DFT results

SevenNet-l3i5+D3(BJ) (machine-learned potential) predicts that monoclinic CdN6 (space group C2) (uniaxial [100] strain of +2.4%) has a V/N of 14.0 Å^3/atom. HSE06 hybrid DFT gives hexagonal SrPtAs (space group P6_3/mmc) a ΔHf of -1.14 eV per atom. GW (G0W0 from HSE06) gives cubic MgO (space group Fm-3m) a calculated Eg of 7.96 eV. Experiment gives it a band gap of 7.7 eV (approximate). HSE06 hybrid DFT predicts that tetragonal GdSnO (space group P4/nmm) has a bulk elastic modulus of 72 GPa. DFT (PBEsol) gives trigonal SrWF6 (space group P312) a V/N of 17.1 Å^3/atom. DFT (PBEsol) predicts that monoclinic Zr6InGa2N3 (space group C2/m) (in the Zr6AlGa2N3 lattice) (remark: without LO-TO splitting) has a top zone-centre optical mode of 548 cm-1. r2SCAN meta-GGA gives Mo6IrPt (space group Pm-3) a bulk elastic modulus of 291 GPa. PET-OMAD-S (machine-learned potential) gives rhombohedral KIO3 a V/N of 16.9 Å^3/atom. Measurements on KIO3 (P1) find a volume of 17.76 Å³/atom (diffraction). r2SCAN meta-GGA gives rhombohedral TiTa4 (space group R-3m) ((0001) plane strained biaxially by -3.6%) a strain component in the direction normal to (0001) of 3.881 %. r2SCAN meta-GGA predicts that cubic Mg6Ga2N (space group Fm-3m) has a V/N of 17.4 Å^3/atom. vdW-DF-C09 predicts that orthorhombic Mg3ScS4 (space group Cmmm) has a V/N of 17.7 Å^3/atom. PET-OMat-S (machine-learned potential) predicts that ZrSnO4 (space group I-4m2) (+2.4% biaxial strain in the (001) plane, other dimensions held) has a frequency of the lowest Γ-point optical mode (negative values denote imaginary frequencies) of 127.2 cm-1.